Compound  Space group  Case  Functional  Remark  Result  experiment
sodium acid fluoride  R-3m  under uniaxial strain of -3.6% in the [0001] direction, other dimensions fixed  MACE-MPA-0 (machine-learned potential)  -  energy relative to the unstrained cell 4.840 meV/atom; uniaxial stress, positive in tension -3.338 GPa  -
ReS3TeW  P2_1/m  -  r2SCAN+rVV10  -  formation energy -0.52 eV/atom  -
Sc3BN4  P3m1  -  SevenNet-0 (machine-learned potential)  -  volume 12.7 Å³/atom  -
TlCu7O4  P2/m  -  r²SCAN  -  electron effective mass 0.18 m_e  -
cadmium monoxide  Fm-3m  +1.6% strain applied along the [110] axis  r2SCAN0  -  calculated band gap 1.77 eV  unstrained CdO (Fm-3m): band gap 0.8 eV
ordered Al0.875In0.125N  Cmmm  -  PET-MAD-S 1.6 (machine-learned potential)  -  formation energy -1.21 eV/atom  -
ordered GeS0.5Se0.5  Pmn2_1  -  LDA  -  hole mass (harmonic mean over directions) 0.307 m_e; shear modulus (Hill average) 28.22 GPa; Young's modulus (Hill average) 68.96 GPa; Poisson's ratio (Hill average) 0.222  -
B4CoFe3  Pm  under uniaxial strain of +3% in the [010] direction, other dimensions fixed  RPBE  -  magnetic moment 0.45 μB/atom  -
ordered Cd0.25Zn0.75Se  Pm  -  GGA-PBE  doubtful: it includes the strain energy of another functional's geometry  formation energy -0.67 eV/atom  -
dirubidium telluride  P6_3/mmc  under 4.5 GPa pressure  LDA  -  volume 32.2 Å³/atom  -
AsHgInS3  Cc  -0.75% (001) biaxial strain  GGA-PBE  -  calculated band gap 0.84 eV  -
Pd4SiGe3  Pm  at 5 GPa  r²SCAN  -  longest distance from Ge to its first shell of neighbours 2.859 Å; change in volume -3.200 %  -